* orthorhombic Mn3Ga2Al [Cmmm, no. 65], strained +4.5% in shear between [010] and [001]: DFT (LDA) magnetic moment 1.2 Bohr magnetons per atom
* NaCl-type barium oxide: hybrid DFT (HSE06) computed minimum vertical band gap 3.299 eV [observed: smallest direct gap 3.98 eV (NaCl type, single crystal, 2 K, direct gap at X point)]
* orthorhombic Mo2CoP [Amm2, no. 38], using the Ta2CoP cell parameters: DFT-PBEsol D(E) averaged from about 0.2 eV below to about 0.2 eV above E_F 0.394 states/eV per atom, Fermi-surface average of v_F 2.255 10⁵ m/s, isotropically averaged Drude plasma energy 1.974 eV, orientationally averaged ρλ figure of merit 41.92 10⁻¹⁶ Ω m²
* tetragonal Nb3Te2 [I4/mmm, no. 139]: rVV10 wavenumber of the lowest-lying optical phonon at the Brillouin zone centre (negative if imaginary) 51.47 cm-1
* monoclinic Rb4K4SeS3 [Pm, no. 6]: DFT-PBEsol average electron effective mass 0.29 m₀
* rhombohedral Ta2NbV3 [R-3m, no. 166]: hybrid DFT (HSE06) mean atomic volume 16 Å3/atom
* orthorhombic CaSn3Se4 [Cmmm, no. 65]: PET-OMat-S (machine-learned potential) bulk modulus 48 GPa
* orthorhombic WCuAl [Imma, no. 74], using the TaCuAl cell parameters: DFT (r2SCAN) D(E) averaged from about 0.2 eV below to about 0.2 eV above E_F 0.310 states/eV per atom, isotropically averaged Drude plasma energy 3.122 eV, orientationally averaged ρλ figure of merit 24.36 10⁻¹⁶ Ω m²
* Mn2Ge [P63/mmc]: hybrid DFT (HSE06) D(E) averaged from about 0.2 eV below to about 0.2 eV above E_F 0.613 states/eV per atom, spin polarisation in the vicinity of the Fermi level -52.81 %, maximum site-projected spin moment 4.261 Bohr magnetons
* D022 WNi3: EAM (force field) mean atomic volume 12 Å3/atom
* monoclinic AlGa4NPAs3 [Cm, no. 8]: PET-OMat-S (machine-learned potential) v_L (polycrystal) 5.362 km/s, polycrystalline transverse sound velocity 3.154 km/s, Debye temperature from elastic constants 381.9 K
* MnAl2Te4 [I-42m], +2.25% shear strain between [001] and [110]: DFT (r2SCAN) computed bandgap energy 1.4 eV
* triclinic Ca4SnN4 [P-1, no. 2], using the Ca4TiN4 cell parameters: DFT (r2SCAN) (remark: without LO-TO splitting) maximum zone-center phonon frequency (no LO-TO splitting) 681 cm-1
* orthorhombic Ge2Sn5Si [Cmm2, no. 35]: DFT (r2SCAN) mean atomic volume 32 Å3/atom
* tetragonal Rb2TaSBr5 [I4mm, no. 107]: rSCAN (remark: doubtful: it includes the strain energy of another functional's geometry) E_f -1.6 eV/atom
* monoclinic CsKO2Cl [Cm, no. 8]: SevenNet-0 (machine-learned potential) mean atomic volume 29 Å3/atom
* tetragonal rubidium lithium molybdate [I-4, no. 82]: DFT (r2SCAN) average electron effective mass 2.33 m₀
* orthorhombic ReTiMo2Te8 [Pmm2, no. 25]: hybrid DFT (HSE06) (remark: doubtful: it includes the strain energy of another functional's geometry) E_f -0.3 eV/atom
* monoclinic Hf3TiO8 [C2/m, no. 12], biaxial ε_∥ = -0.8%, (001) plane: vdW-DF E_strain 1.385 meV per atom, mean in-plane normal stress in the tension-positive convention -2.336 GPa
* monoclinic Rb4Pt2S2TeSe [Cm, no. 8]: DFT-PBEsol (remark: doubtful) m_h* (harmonic average over directions) 1.255 m₀
* tetragonal InCu2PSe4 [I-42m, no. 121]: PET-MAD-S 1.6+D3(BJ) (machine-learned potential) mean atomic volume 24 Å3/atom
* D022 ZrAl3 [I4/mmm]: AM05 D(E) averaged from about 0.2 eV below to about 0.2 eV above E_F 0.344 states/eV per atom, Fermi-surface average of v_F 5.917 10⁵ m/s
* rhombohedral InGa3As2Sb2 [R3m, no. 160], biaxial ε_∥ = -3%, (11-20) plane: DFT-PBEsol mean atomic volume 26 Å3/atom
* FrLuTe2 [P63/mmc]: TASK m_h* (harmonic average over directions) 0.471 m₀
* SrYGa4 [I-4m2]: SevenNet-0 (machine-learned potential) E_f -0.5 eV/atom
* tetragonal CaMgAgAlS4 [I-4, no. 82]: DFT-PBEsol static relative permittivity 8
* monoclinic La2CuAl3 [Cm, no. 8]: DFT-PBEsol E_f -0.4 eV/atom
* delafossite AgAlO2 [R-3m], -1.6% biaxial strain in the (0001) plane: DFT (r2SCAN) mean atomic volume 11 Å3/atom [observed: unstrained AgAlO2 (P63/mmc): volume 11.09 Å³/atom (diffraction)]
* orthorhombic Zr3Ru6SnGe2 [Immm, no. 71]: DFT (r2SCAN) ρ 10.08 g/cc, mean NN distance 2.699 angstrom, length of lattice vector a 4.462 angstrom, lattice parameter b 6.315 angstrom, lattice constant c 13.38 angstrom, average distance between Sn and its 8 nearest neighbours 2.766 angstrom
* rhombohedral CaRuPb2O6 [R-3, no. 148]: HISS computed bandgap energy 0.0 eV
* W3MoS5Se3 [P3m1]: r2SCAN+D3(BJ) (remark: without LO-TO splitting) maximum zone-center phonon frequency (no LO-TO splitting) 467 cm-1
* monoclinic InGa2 [C2/m, no. 12]: DFT-PBEsol mean atomic volume 20 Å3/atom